Simulation summary

| Formula | Symmetry | Case | experiment | Method | Remark | Atomic volume [Å³/atom] |
|---|---|---|---|---|---|---|
| Ta2GeSi3 | P4mm | - | - | r²SCAN | - | 14.9 |
| Ge1 Ni5 Si1 | P4/mmm, #123 | - | - | r²SCAN | - | 11.5 |
| PdSnSe3 | C2/m | - | - | rVV10 | - | 27.3 |
| zinc-blende cadmium selenide | F-43m, #216 | uniaxial strain ε = -3% along [110] | unstrained CdSe (P63mc): volume = 28.05 Å³/atom (diffraction) | GGA-PBEsol | - | 27.9 |
| TlLiMg3O4 | Cm | - | - | r²SCAN | - | 12.6 |
| Al3 B1 P4 | R3m, #160 | - | - | MACE-MPA-0 (machine-learned potential) | - | 18.6 |
| V3Mo | Fm-3m | - | - | r²SCAN | - | 13.8 |
| Hf1 In1 Pd2 | Fm-3m, #225 | - | - | r²SCAN | - | 17.5 |
| Ba1 F8 Ra3 | Pm-3m, #221 | - | - | r2SCAN+SOC | - | 21.2 |
| Co3 Si2 Zr1 | P6/mmm, #191 | - | - | BEEF-vdW | - | 12.9 |
| Hf1 S3 Te1 Zr1 | P3m1, #156 | - | - | LDA | - | 23.1 |
| Cd1 Te4 Zn3 | R3m, #160 | - | - | SevenNet-l3i5 (machine-learned potential) | - | 31.2 |
| Al1 As2 Ga5 P4 | P3m1, #156 | uniaxial strain ε = +2% along [11-20] | - | HSE | - | 21.8 |
| Ca2 Cu1 N1 Rh1 | P4/mmm, #123 | - | - | HSE | - | 18.8 |
| Au1 In1 Mg2 | P4/mmm, #123 | - | - | mBEEF | - | 19.2 |
| Cd1 Cu1 F1 Te1 | P4/nmm, #129 | - | - | HISS+SOC | - | 18.2 |
| Rh2 Ta1 Zr1 | P4/mmm, #123 | - | - | HISS | - | 16.8 |
| Al1 In2 La1 Zn1 | I-4m2, #119 | - | - | PET-MAD-S 1.6 (machine-learned potential) | - | 23.2 |
| Al1 Ga1 Se5 | I-4, #82 | at 1 GPa | - | r2SCAN+D3(BJ)-ATM | - | 23.7 |
| Sc1 Zr4 | I4/m, #87 | - | - | PET-OMAD-S (machine-learned potential) | - | 22.3 |
| In2 Pd1 Rh1 Ti2 Zn2 | P-4m2, #115 | - | - | r²SCAN | - | 16.1 |
| Cu2HgSnS2Te2 | Fmm2 | - | - | GGA-PBEsol | - | 24.9 |
| W2VSi2Ge | Cmmm | - | - | optPBE-vdW | - | 14.8 |
| BSe (boron monoselenide) | R-3m, #166 | (0001) biaxial strain, ε = +1.6% | - | PET-MAD-S 1.6+D3(BJ) (machine-learned potential) | - | 16.0 |
| BaHfP2 | R-3m | - | - | HSE | - | 24.5 |
| FeCo2Ga4 | I4/mmm | - | - | BEEF-vdW | - | 13.5 |
| Ag2 Mg1 S4 Si1 | P-42m, #111 | - | - | PET-OMat-S (machine-learned potential) | - | 22.1 |
| Cl2 Nb1 Se2 | C2/m, #12 | - | Cl2 Nb1 Se2 (P-1): volume = 23.68 Å³/atom (diffraction) | PET-OMAD-S+D3(BJ) (machine-learned potential) | doubtful: it relaxed to a cell whose proportions differ from the given one's by over 8% | 21.0 |
| Mg1 Se3 Te2 Zn4 | R3m, #160 | - | - | r²SCAN | - | 25.9 |
| Mg3ZnNi2In3 | P-62m | - | - | optB88-vdW | - | 17.9 |
| Ba1 Cu1 O2 Se1 Sr1 | I4/mmm, #139 | (001) biaxial strain, ε = +1% | - | PET-MAD-S 1.6 (machine-learned potential) | - | 19.2 |
| Ge2 Si3 Sn1 | I-4m2, #119 | - | - | GFN1-xTB (tight binding) | - | 24.1 |